{"formula": "In3Ga4P5As2", "sg": "Cm", "xc": "DFT (PBE)", "G_H [GPa]": 37.99, "Young's modulus (Voigt–Reuss–Hill average) [GPa]": 95.03, "isotropic Poisson ratio (VRH)": 0.251, "Vickers hardness predicted by an empirical model [GPa]": 5.737}
{"formula": "(1 1 0)-oriented thortveitite-type magnesium diarsenate surface", "sg": "C2/m", "case": "5.1 Å film", "xc": "DFT (PBEsol)", "remark": "doubtful: the cells may differ in a second way, such as a distortion that only some of them made, so their differences needn't come from the stated change", "theoretical minimum direct band gap [eV]": 3.267}
{"formula": "indium monophosphide (InP)", "case": "(1 1 0) slab, 12.5 Å film", "xc": "DFT (PBEsol)", "ionization energy [eV]": 5.19, "observed": "ionisation energy = 5.85 eV ((110) face, photoemission)"}
{"formula": "titanium carbide Ti8C5", "sg": "R-3m", "xc": "revTPSS", "remark": "doubtful: it includes the strain energy of another functional's geometry", "ΔE_f [eV/atom]": -0.87}
{"formula": "CaMg4Y", "sg": "F-43m", "case": "Cd substituting for Mg, 1 in 16", "xc": "r2SCAN meta-GGA", "substitution energy [eV]": -0.51}
{"formula": "AlCu", "sg": "C2/m", "case": "(100) surface, 3.8 Å film", "xc": "DFT-LDA", "remark": "doubtful", "WF [eV]": 4.45}
{"formula": "zinc cadmium mercury telluride Zn2CdHg3Te6", "sg": "Cm", "case": "(0 1 0) slab, 6.7 Å film", "xc": "DFT-LDA", "specific surface energy [J/m2]": 0.36}
{"formula": "titanium nickel arsenide TiNi3As4", "sg": "P-3m1", "case": "tantalum at the titanium position, 1 in 4", "xc": "DFT (PBEsol)", "a-axis lattice constant [Å]": 3.557, "lattice parameter c [Å]": 10.65, "average nearest-neighbor distance at the 8-coordinate dopant site [Å]": 2.663, "ΔV_atom/V_atom [%]": 0.302}
{"formula": "tin silicide SnSi3", "sg": "P3m1", "case": "(11-20) slab, 8.0 Å film, hydrogen-capped", "xc": "DFT (PBEsol)", "slab thickness between the outermost non-H nuclei [Å]": 6.316, "d_min (non-H atoms only) [Å]": 2.357}
{"formula": "WMo3N4", "sg": "P-3m1", "case": "neutral O interstitial, 32-atom cell", "xc": "DFT-LDA", "largest host-atom relaxation distance [Å]": 0.743}
{"formula": "titanium palladium silicide TiPdSi2", "sg": "P2_1/m", "xc": "DFT (PBE)", "average DOS within approximately ±0.2 eV of the Fermi level [states/eV per atom]": 0.348}
{"formula": "cadmium(II) telluride (CdTe)", "case": "(1 1 0) slab, 6.9 Å film", "xc": "DFT (PBEsol)", "ionization energy [eV]": 5.26, "observed": "ionisation energy = 5.78 eV ((110) face)"}
{"formula": "In2SeS", "sg": "P-3m1", "case": "2D slab, 2 layers", "xc": "PET-OMat-S+D3(BJ) (machine-learned potential)", "cleavage energy E_cl [J/m2]": 0.33}
{"formula": "zinc scandium gallium oxide ZnScGaO4", "sg": "Imma", "xc": "DFT (PBE)", "ΔE_f [eV/atom]": -2.30}
{"formula": "indium scandium nitride InSc2N3", "sg": "Immm", "case": "(0 0 1) slab, 9.6 Å film", "xc": "optB88-vdW", "conduction band minimum below the vacuum level [eV]": 3.41}
{"formula": "hafnium aluminum germanide Hf8Al3Ge", "sg": "P422", "case": "gallium at the aluminum position (site 2 of 3), 1 in 6", "xc": "revPBE", "average DOS within approximately ±0.4 eV of the Fermi level [states/eV per atom]": 0.808}
{"formula": "Mo", "sg": "Im-3m", "case": "Ta substituting for Mo, 12.5% Ta", "xc": "DFT (PBE)", "a-axis lattice constant [Å]": 3.176, "average nearest-neighbor distance at the 8-coordinate dopant site [Å]": 2.750, "ΔV_atom/V_atom [%]": 1.706}
{"formula": "cadmium indium selenide (CdIn2Se4)", "sg": "I-42m", "case": "(1 0 1) slab, 5.2 Å film", "xc": "HSE06@PBE", "theoretical minimum direct band gap [eV]": 2.411, "observed": "bulk CdIn2Se4 (P-42m): smallest direct gap = 1.72 eV (photocurrent spectral response in a photoelectrochemical cell)"}
{"formula": "InAs", "case": "(110) film, about 13 Å thick, with Sb for the outermost As", "xc": "PBE+D2", "theoretical band gap [eV]": 0.26}
{"formula": "B2AlN3", "sg": "P3m1", "case": "silicon at the boron position (site 2 of 4), 25% Si", "xc": "r2SCAN meta-GGA", "net magnetic moment of the simulation cell (spin only) [μ_B]": 0.939, "maximum local spin moment [μ_B]": 0.164}
{"formula": "Ga5AlP3N3", "sg": "Cm", "xc": "DFT (PBEsol)", "D_calc [g/cm³]": 4.681, "mean nearest-neighbour distance [Å]": 2.047, "a-axis lattice constant [Å]": 13.11, "unit-cell parameter b [Å]": 3.493, "lattice parameter c [Å]": 8.227, "β (conventional cell) [°]": 105.9}
{"formula": "WMoTe4", "sg": "Pmma", "case": "neutral Mo vacancy, 24-atom cell, from the pure elements", "xc": "rev-vdW-DF2", "defect formation energy [eV]": 3.04}
{"formula": "cadmium zinc telluride Cd4ZnTe5", "sg": "R3m", "xc": "PET-OMAD-S (machine-learned potential)", "bulk modulus B_0 [GPa]": 41}
{"formula": "CoNi2Si6", "sg": "Immm", "case": "(110) surface, 6.2 Å film", "xc": "DFT-LDA", "average DOS within approximately ±0.2 eV of the Fermi level [states/eV per atom]": 0.168}